First-principles data

CaC2 (space group P3121) by r2SCAN -> mean atomic volume 16.1 Å³ per atom [lab value: CaC2 (P-1): volume 16.32 Å³/atom (diffraction)]
Li5PrO4 (space group C2/m) by r2SCAN -> density ρ 3.74 g/cc, E_compound − E_competing phases 93 meV/atom
Hf3Pt3Sb4 (space group I-43d) by r2SCAN -> heat of formation -0.79 eV atom⁻¹
Pb(AsF6)F (space group P-1) by HSE06 -> computed smallest direct gap 6.18 eV
SrPuO4 (space group C2/m) by r2SCAN -> computed band gap 0.33 eV
MoP6 (space group Cmmm) by r2SCAN -> heat of formation -0.12 eV atom⁻¹
LiCuGa2Se4 (space group I-4) by r2SCAN -> heat of formation -0.81 eV atom⁻¹
WO2 (space group P21) by r²SCAN, on the structure from r²SCAN, of the electrons alone -> r2SCAN refractive index 3.139, optical birefringence from the r2SCAN functional 0.613